DFT results

AlB$_{5}$N$_{6}$ in No. 38 / HSE06@PBE / calculated direct band gap: 4.688 eV
Ba$_{3}$HfSn$_{2}$O$_{9}$ in No. 65 / revPBE (remark: doubtful: it includes the strain energy of another functional's geometry) / formation energy per atom: -2.37 eV per atom
In$_{6}$GeSSe$_{4}$, sheet / PBE+D3(BJ) (remark: doubtful: a label or description may not fit the structure that was computed) / formation energy per atom: -0.26 eV per atom
PdAg$_{4}$Cd$_{2}$In in No. 166, at p = 4.5 GPa / GGA-PBE / average volume per atom: 18.0 Å³/atom
ZrGeO$_{4}$ in No. 65, at p = 1.5 GPa / rigid-ion Morse (force field) / average volume per atom: 11.0 Å³/atom; vs measured: ZrGeO4 (I41/a) at ambient pressure: volume = 10.41 Å³/atom (diffraction)
MgMnS2 in Cm / PET-OMat-S (machine-learned potential) (remark: not the ground state) / average volume per atom: 18.1 Å³/atom
Fe$_{3}$Co$_{5}$ in No. 25 / GGA-PBEsol (remark: doubtful) / N(E) within ~0.2 eV of E$_{F}$: 1.702 states/eV per atom / spin polarisation near the Fermi level: 27.06 % / largest local magnetic moment (spin contribution): 1.519 μ_B
Li$_{2}$GaAlGe$_{2}$ in No. 160 / GGA-PBE / average volume per atom: 18.4 Å³/atom
Fe$_{6}$CoPd in No. 38 / SCAN / N(E) within ~0.2 eV of E$_{F}$: 0.392 states/eV per atom / spin polarisation near the Fermi level: -31.61 % / largest local magnetic moment (spin contribution): 2.944 μ_B
Pb2ZrHfO6 in P4/mmm, at 9 GPa / PET-OMat-S (machine-learned potential) / average volume per atom: 13.8 Å³/atom
ordered Ge$_{0.5}$Si$_{0.5}$O$_{2}$ in No. 173 / GGA-PBEsol / average volume per atom: 16.6 Å³/atom
LiAlNb$_{2}$O$_{6}$ in No. 25, at p = 8 GPa / PET-OMat-S (machine-learned potential) / average volume per atom: 11.3 Å³/atom
RhCuAl$_{2}$ in No. 99 / GGA-PBE / average volume per atom: 14.0 Å³/atom
CoCu2Al in Cmmm / GGA-PBE / formation energy per atom: -0.05 eV per atom
CuAlCr$_{2}$Te$_{6}$ in No. 146 / MACE-MPA-0 (machine-learned potential) / C$_{44}$: 9.56 GPa
Pt3Ni5Ge3Si5 in Pm, +1.5% biaxial strain in the (001) plane / BLYP / calculated energy band gap: 0.00 eV